{"formula": "BeZn3Se2Te2", "sg": "Pmm2", "xc": "PET-MAD-S 1.6 (machine-learned potential)", "isotropic shear modulus μ (Hill approximation) [GPa]": 31.23, "modulus of elasticity (Hill average) [GPa]": 78.89, "Poisson's ratio (Voigt–Reuss–Hill average)": 0.263, "vL (polycrystal) [km s⁻¹]": 4.267, "S-wave velocity of the polycrystalline material [km s⁻¹]": 2.420, "Debye temperature (elastic) [K]": 277.5}
{"formula": "Sc₂MoO₆ (scandium molybdenum oxide)", "sg": "I-42m", "xc": "PBEsol", "crystallographic density Dx [g/cm³]": 4.327, "mean nearest-neighbour (NN) spacing [Å]": 1.926, "a [Å]": 3.858, "cell parameter along the c axis [Å]": 14.54, "average distance from the Sc site to its 6 nearest neighbors [Å]": 2.124}
{"formula": "In3Ga4P4As3", "sg": "R3m", "case": "-3% biaxial strain in the (0001) plane", "xc": "r2SCAN", "E_strained − E_unstrained [meV atom⁻¹]": 22.30, "average in-plane normal stress (+ tensile, − compressive) [GPa]": -5.206}
{"formula": "intermetallic TiPdPt₆", "sg": "C2/m", "xc": "r2SCAN", "crystallographic density Dx [g/cm³]": 18.11, "mean nearest-neighbour (NN) spacing [Å]": 2.737, "a [Å]": 8.842, "b [Å]": 3.900, "cell parameter along the c axis [Å]": 7.878, "interaxial angle β in the conventional cell [°]": 116.6}
{"formula": "SnPt₂S₂Se₄", "sg": "P3m1", "case": "-0.75% axial strain in the [0001] direction", "xc": "HSE06+D3(BJ)", "theoretical band gap [eV]": 0.00}
{"formula": "tetragonal tungstia", "sg": "P4/ncc", "case": "+1.5% axial strain in the [001] direction", "xc": "r2SCAN", "threshold energy for strong absorption (10 per micrometer) [eV]": 2.298, "optical constant n at 589 nm": 2.969, "k at 589 nm": 0.147, "optical constant n at 193 nm": 1.289, "k at 193 nm": 1.096, "experiment": "unstrained WO3 (P21/c): refractive index = 2.5 (single crystal, 298 K, mean of principal indices, modified Chaulnes method)"}
{"formula": "Ga₂Al₂NP₃", "sg": "P3m1", "xc": "PBEsol", "isotropic shear modulus μ (Hill approximation) [GPa]": 48.85, "modulus of elasticity (Hill average) [GPa]": 125.7, "elastic tensor component C11 [GPa]": 160.7, "elastic tensor component C12 [GPa]": 69.12, "elastic tensor component C13 [GPa]": 53.60, "elastic tensor component C33 [GPa]": 210.1}
{"formula": "ordered CdS₀.₄Se₀.₄Te₀.₂", "sg": "C2/m", "xc": "PET-OMAD-S (machine-learned potential)", "E_f [eV atom⁻¹]": -0.44}
{"formula": "ordered NiS₀.₅Se₀.₅", "sg": "P-4m2", "xc": "GAM", "remark": "doubtful: it relaxed to a cell whose proportions differ from the given one's by over 8%", "volume per atom [Å^3/atom]": 18.1}
{"formula": "B19 TiPd", "sg": "Pmma", "case": "-0.5% uniaxial strain along [001]", "xc": "r2SCAN", "longest center-to-vertex distance in the Ti coordination polyhedron [Å]": 3.025, "mean ε_trans [%]": 0.157}
{"formula": "alpha-quartz SiO2", "sg": "P3121", "xc": "rigid-ion Morse (force field)", "volume per atom [Å^3/atom]": 12.7, "experiment": "volume = 12.58 Å³/atom (diffraction)"}
{"formula": "Be₂Zn₃Se₂Te₃", "sg": "R3m", "xc": "SCAN", "theoretical lowest direct bandgap [eV]": 1.522}
{"formula": "C₂H₇N₃S₂", "sg": "P-1", "xc": "LDA", "remark": "doubtful: it includes the strain energy of another functional's geometry", "E_f [eV atom⁻¹]": -0.18}
{"formula": "SnPt₂SSe₅", "sg": "P3m1", "xc": "vdW-DF-cx", "remark": "doubtful: it includes the strain energy of another functional's geometry", "E_f [eV atom⁻¹]": -0.37}
{"formula": "SrBi₂O₄ (strontium bismuth oxide)", "sg": "C2/m", "xc": "BLYP+D3", "directional harmonic mean hole mass ⟨1/mh*⟩⁻¹ [m_e]": 2.132}
{"formula": "intermetallic Co₂Fe₃Sn₃", "sg": "Pmmm", "xc": "mBEEF", "magnetization M [μB per atom]": 1.05}
{"formula": "AuNCO", "sg": "Cmcm", "case": "at 8 GPa", "xc": "GLLB-SC", "remark": "doubtful", "directional harmonic mean hole mass ⟨1/mh*⟩⁻¹ [m_e]": 0.534}
{"formula": "As₂SSe₂", "sg": "C2/m", "case": "at 1 gigapascals", "xc": "r²SCAN+D3(BJ)", "remark": "doubtful", "threshold energy for strong absorption (10 per micrometer) [eV]": 1.240}
{"formula": "intermetallic Ti₅Ru₇", "sg": "P-3m1", "xc": "SevenNet-l3i5 (machine-learned potential)", "E_f [eV atom⁻¹]": -0.30}
{"formula": "arsenic(II) sulfide (AsS)", "sg": "P6₃mc", "xc": "LDA", "average band velocity magnitude at EF [10⁵ m/s]": 3.691}
{"formula": "intermetallic Co₂Cu₇", "sg": "P-31m", "xc": "BLYP", "average DOS within approximately ±0.2 eV of the Fermi level [states/eV per atom]": 0.531, "spin polarization ratio near the Fermi energy [%]": -35.60, "largest atomic spin magnetic moment [Bohr magnetons]": 1.464}
{"formula": "Cr₄CoNiB₄ (chromium cobalt nickel boride)", "sg": "Pmmm", "case": "ε_biax = +2% in the (100) plane", "xc": "HSE06", "average DOS within approximately ±0.2 eV of the Fermi level [states/eV per atom]": 0.343}
{"formula": "Hg2MgSTe2", "sg": "I-4m2", "xc": "PBEsol", "remark": "without LO-TO splitting", "highest-frequency Γ mode without LO–TO splitting [cm-1]": 275}
{"formula": "intermetallic NbZnGa", "sg": "P6₃/mmc", "xc": "PBEsol", "minimum optical phonon frequency ω_min at the Γ point (imaginary modes negative) [cm-1]": 84.81}